First-principles data

trigonal HgMg5S3Se3 (space group #156) by evGW0@r2SCAN → calculated minimum direct energy gap 2.608 eV
cubic AlN (space group #216), at 4 GPa by PBE0 → calculated minimum direct energy gap 6.714 eV; vs experiment: AlN (F-43m): smallest direct gap 5.93 eV (film, spectroscopic ellipsometry)
tetragonal ordered Sr0.75Ca0.25H2 (space group #139) by HSE12s → calculated minimum direct energy gap 1.628 eV, directionally averaged hole effective mass (harmonic mean) 0.346 mₑ, shear modulus (VRH average) 28.27 GPa, Young's modulus (Voigt–Reuss–Hill average) 68.36 GPa, elastic stiffness constant C11 80.68 GPa, elastic stiffness constant C12 18.62 GPa
rhombohedral In2Al5Sb4As3 (space group #160), at 3 GPa by r2SCAN+D4 → calculated minimum direct energy gap 0.974 eV
hexagonal LaCuO2 (space group #194) by WC → calculated minimum direct energy gap 2.440 eV
trigonal Be3Mg3S5Te (space group #156) by r2SCAN0 → calculated minimum direct energy gap 3.689 eV
orthorhombic BaSrAl4S4Se4 (space group #21), at 4 GPa by LDA → calculated minimum direct energy gap 3.267 eV
high-pressure clinoenstatite (MgSiO3) (space group C2/c), -1.5% biaxial strain in the (001) plane by AM05 → calculated minimum direct energy gap 4.840 eV; vs experiment: unstrained MgSiO3 (enstatite, Pbca): band gap 8.8 eV (300 K, normal-incidence specular reflectance)
tetragonal BaO2 (space group #139), -2% uniaxial strain along [100] by r²SCAN → calculated minimum direct energy gap 2.735 eV
PtS2Cl6 (space group P-1), at 6 GPa by DD-PBE0 → calculated minimum direct energy gap 3.072 eV
orthorhombic Rb2CuAuC4 (space group #47) by Hartree-Fock+SOC (remark: doubtful: the step to a band edge, which was taken from another method's bands, may not hold here) → calculated minimum direct energy gap 9.230 eV
orthorhombic ZnBiI (space group #63), -1.6% uniaxial strain along [001] by HSE06+D3(BJ) → calculated minimum direct energy gap 0.681 eV